Compound, Symmetry, System, Method, Remark, Result, experimental value
monoclinic ordered MgSn0.5Si0.5O3, #12, -, PBEsol, -, calculated density 5.074 g cm⁻³; avg. NN distance r_NN 1.930 Å; lattice constant a 9.457 Å; lattice parameter b 2.855 Å; length of lattice vector c 7.086 Å; conventional-cell β 94.46 degrees, -
tetragonal ordered In0.2Al0.8Sb, #119, -2.4% (001) biaxial strain, PET-OMAD-S (machine-learned potential), -, E_strain 7.966 meV atom⁻¹; avg. in-plane stress (+ = tension) -1.785 GPa, -
monoclinic ScAsSe3, #11, -, PET-OMat-S (machine-learned potential), -, mean atomic volume 25.2 Å^3/atom, -
rhombohedral YAgSSe, #166, -, N12, -, mean atomic volume 22.5 Å^3/atom, -
trigonal Ce2O2Se, #164, -, r2SCAN, doubtful: the cell isn't fully relaxed, formation energy from the elements -3.36 eV atom⁻¹, -
tetragonal GaBAs2, #115, at 9 GPa, r2SCAN, doubtful: two programs disagree under PBEsol, average lattice thermal conductivity at room temperature 73.91 W/(m·K); phonon thermal conductivity along the c-axis at room temperature 63.26 W/(m·K); average lattice thermal conductivity of the isotopically pure crystal at room temperature 77.78 W/(m·K), -
rhombohedral CaIn2P2, #166, -, LDA, -, mean atomic volume 23.4 Å^3/atom, "CaIn2P2 (P63/mmc): volume = 24.39 Å³/atom (90 K, diffraction)"
tetragonal AgNi2VS4, #111, under uniaxial strain of -1.2% in the [110] direction, r2SCAN+rVV10, -, net spin moment 0.25 Bohr magnetons per atom, -
trigonal CaCr2As2, #164, -, PET-OMat-S (machine-learned potential), not the ground state, formation energy from the elements -0.35 eV atom⁻¹, -
orthorhombic ZrMo2CN2, #44, -, r2SCAN, -, DOS within ~0.2 eV of E_F 0.399 states/eV per atom; direction-averaged ω_p 4.966 eV; ⟨ρλ⟩ (orientational average) 11.03 10⁻¹⁶ Ω m², -
orthorhombic Pb3Ge2Se2Te3, #44, -, PBEsol, -, lowest optical phonon frequency at Γ (imaginary shown as negative) -103.2 cm^-1, -
rhombohedral Mg6BeSe3Te4, #160, -, PBEsol, -, bulk modulus 42 GPa, -